Calculated properties

vdW-DF-C09 predicts that fcc rhodium (111) (8.8 Å thin film) has a work function of 5.22 eV. When it is measured, the work function is 5.6 eV ((111) face).

HSE06@PBE predicts that the (10-10) surface of MgLiP (P-62m) (22.7 Å film) has an electron affinity of 3.23 eV.

PBE+D3 gives a gallium-on-tin substitution (Ga<sub>Sn</sub>) in a sheet of SnSb<sub>2</sub>Te<sub>4</sub> (sublattice concentration 1/4) a computed widest gap near the Fermi level of 0.644 eV and a computed gap between filled and empty levels of 0.000 eV.

PBE gives orthorhombic Ag<sub>3</sub>Sb (100) (Pmmn, #59) (12.0 Å thin film) a work function of 4.46 eV.

PBEsol predicts that the (110) surface of galena (PbS) (Fm-3m) (8.5 Å film) has an electron affinity of 3.39 eV. Measurements on PbS (Fm-3m) find an electron affinity of 4.6 eV (300 K).

HSE06@PBE gives rhombohedral TlSbTe<sub>2</sub> (thallium antimony telluride) (R-3m, #166) a computed band gap of 0.40 eV.

revPBE+D3(BJ) gives a neutral aluminum-on-arsenic antisite defect (Al<sub>As</sub>) (next to 4 Ga) in trigonal Ga<sub>2</sub>AlAs<sub>3</sub> (P3m1, #156) (24-site supercell, all Δμ = 0 relative to the elemental phases) (remark: doubtful: it includes the strain energy of another functional's geometry) a formation energy of 2.29 eV.

PBE predicts that trigonal TiMoN<sub>2</sub> (10-10) (P-3m1, #164) (9.8 Å thin film) (remark: doubtful: it includes the strain energy of another functional's geometry) has a surface energy of 1.95 J/m2.

HSE06 gives the (001) face of cubic KF (potassium fluoride) (Fm-3m, #225) (16.0 Å thin film) a computed smallest direct gap of 6.727 eV. In experiments on bulk KF (Fm-3m), the band gap is 10.9 eV.

HSE06+D4 predicts that rhombohedral CuInPI (11-20) (R3m, #160) (18.6 Å thin film) has a computed band gap of 1.79 eV.

r2SCAN gives a neutral Cu interstitial in alpha-quartz GeO2 (P3121) (27-atom cell, Ge-rich) (remark: doubtful: it includes the strain energy of another functional's geometry) a formation energy of 2.88 eV.

BLYP gives the (100) surface of SrCl2 (Pnnm) (16.5 Å film) (remark: doubtful: it includes the strain energy of another functional's geometry) a surface energy of 0.21 J/m2.

r2SCAN gives HfO2 (P42/nmc) a mean electron effective mass of 0.90 m_e.

r2SCAN gives a neutral cadmium-on-tellurium antisite defect (Cd<sub>Te</sub>) in trigonal Cd<sub>4</sub>Mg<sub>2</sub>S<sub>5</sub>Te (P3m1, #156) (48-site supercell, all Δμ = 0 relative to the elemental phases) (remark: doubtful: it includes the strain energy of another functional's geometry) a formation energy of 3.49 eV.

r2SCAN+rVV10 predicts that a 2D sheet of 2H-molybdenum ditelluride (P6<sub>3</sub>/mmc, #194) (3-layer slab) has an ionization energy of 4.96 eV. In experiments on MoTe2 (P63/mmc), the ionisation energy is 4.9 eV ((0001) face, photoemission).

PBE predicts that rhombohedral FeCoSi<sub>4</sub> (11-20) (R-3m, #166) (5.7 Å thin film) (remark: doubtful) has a surface energy of 1.59 J/m2.